First-principles data

GGA-PBE run on GaBAs2 in No. 160, 3 GPa (remark: doubtful: the gap is so narrow that the bands may be inverted) finished: hole effective mass (harmonic mean over directions) = 0.137 m0
SCAN run on HfZrSO in No. 156 finished: enthalpy of formation = -2.07 eV atom⁻¹
GGA-PBEsol run on germanium oxide in No. 180, lattice fixed to that of TiO2 (remark: without LO-TO splitting) finished: top zone-centre optical mode = 827 cm^-1; vs measured: unstrained GeO2 (rutile-type, P42/mnm): highest zone-centre phonon = 873 cm⁻¹ (300 K, micro-Raman spectroscopy)
r²SCAN run on MgZnO2 in Pmc21 (remark: doubtful: it includes the strain energy of another functional's geometry) finished: enthalpy of formation = -2.29 eV atom⁻¹
GGA-PBE run on potassium lithium tantalum oxide (KLiTa2O6) in No. 65 finished: calculated density = 6.583 g/cm^3, mean nearest-neighbor separation = 2.143 angstrom, length of lattice vector a = 7.955 angstrom, b-axis lattice constant = 8.000 angstrom, lattice parameter c = 3.995 angstrom, mean distance d_avg of the 8 nearest atoms from the K site = 2.786 angstrom
GGA-PBEsol run on Pt2SbAs in No. 187, biaxial ε∥ = -2%, (0001) plane finished: E(ε) − E(0) = 9.163 meV atom⁻¹, direction-averaged in-plane stress σip (positive for tension) = -3.427 GPa
PBEsol+D3(BJ) run on Ga7PAs6 in No. 146 finished: hole effective mass (harmonic mean over directions) = 0.088 m0
RPBE run on Rb5Ag3 in P3m1 finished: density of states within about 0.2 eV of the Fermi energy = 0.400 states/eV per atom
MACE-MPA-0 (machine-learned potential) run on Y2Sc2AlInSb6 in No. 10 (remark: without LO-TO splitting) finished: top zone-centre optical mode = 183 cm^-1
LDA run on FeSe, sheet, +1% uniaxial strain along a shortest lattice vector (remark: doubtful) finished: calculated bandgap energy = 0.00 eV
LDA run on niobium tungsten molybdenum selenide (Nb2WMoSe8) in No. 44 (remark: doubtful: it includes the strain energy of another functional's geometry) finished: enthalpy of formation = -0.74 eV atom⁻¹
PET-OMAD-S (machine-learned potential) run on GeSi2 in No. 156, biaxial ε∥ = -0.8%, (11-20) plane finished: E(ε) − E(0) = 1.396 meV atom⁻¹, direction-averaged in-plane stress σip (positive for tension) = -1.354 GPa
MEAM (force field) run on L12 Ni3Fe in No. 221, biaxial ε∥ = -1.5%, (001) plane finished: atomic volume = 11.0 A^3/atom; vs measured: unstrained Ni3Fe (Pm-3m): volume = 11.14 Å³/atom (diffraction)
PBE+D3(BJ) run on AlBNP in No. 187 finished: atomic volume = 14.0 A^3/atom
PET-OMat-S (machine-learned potential) run on niobium tungsten titanium oxide (NbWTi2O8) in No. 6, +3.6% biaxial strain in (100), no Poisson relaxation finished: E(ε) − E(0) = 35.52 meV atom⁻¹, direction-averaged in-plane stress σip (positive for tension) = 11.61 GPa
r²SCAN run on antifluorite dirubidium telluride in No. 225 finished: calculated density = 3.163 g/cm^3, mean nearest-neighbor separation = 3.706 angstrom, length of lattice vector a = 8.558 angstrom, mean distance d_avg of the 4 nearest atoms from the Rb site = 3.706 angstrom; vs measured: a = 8.49 Å (powder); Rb2Te (phase not stated): density = 3.62 g/cm³ (pycnometric)
BLYP run on cobalt indium germanide (Co4InGe) in No. 187 (remark: doubtful: it includes the strain energy of another functional's geometry) finished: enthalpy of formation = 0.37 eV atom⁻¹
HSE06@PBE run on 6H-SiC in P63mc, +2% biaxial strain in the (0001) plane finished: calculated bandgap energy = 2.82 eV; vs measured: unstrained SiC (6H, P63mc): band gap = 3.0 eV (300 K)
PBE+D3(BJ) run on rock-salt InN in Fm-3m (remark: without LO-TO splitting) finished: top zone-centre optical mode = 277 cm^-1; vs measured: InN (F-43m): highest zone-centre phonon = 457 cm⁻¹ (film, Raman scattering)
GGA-PBE run on intermetallic AuIn2 in No. 160 finished: length of lattice vector a = 3.692 angstrom, lattice parameter c = 18.99 angstrom, calculated density = 9.478 g/cm^3, mean nearest-neighbor separation = 2.877 angstrom; vs measured: AuIn2 (Fm-3m): density = 10.3 g/cm³
LDA run on tungsten(VI) sulfide in No. 221, biaxial ε∥ = +4.5%, (001) plane finished: atomic volume = 26.3 A^3/atom
GGA-PBE run on CsTlIBr in No. 123 finished: enthalpy of formation = -1.27 eV atom⁻¹
GGA-PBEsol run on indium aluminum phosphide (InAlP2) in No. 156, +2% biaxial strain in (11-20), no Poisson relaxation finished: mean nearest-neighbor separation = 2.444 angstrom, min. Al–1NN distance = 2.402 angstrom, distance from Al to its farthest first-shell neighbor = 2.460 angstrom
GGA-PBEsol run on barium diazenide in No. 139 finished: atomic volume = 17.7 A^3/atom; vs measured: BaN2 (C2/c): volume = 18.39 Å³/atom (295 K, diffraction)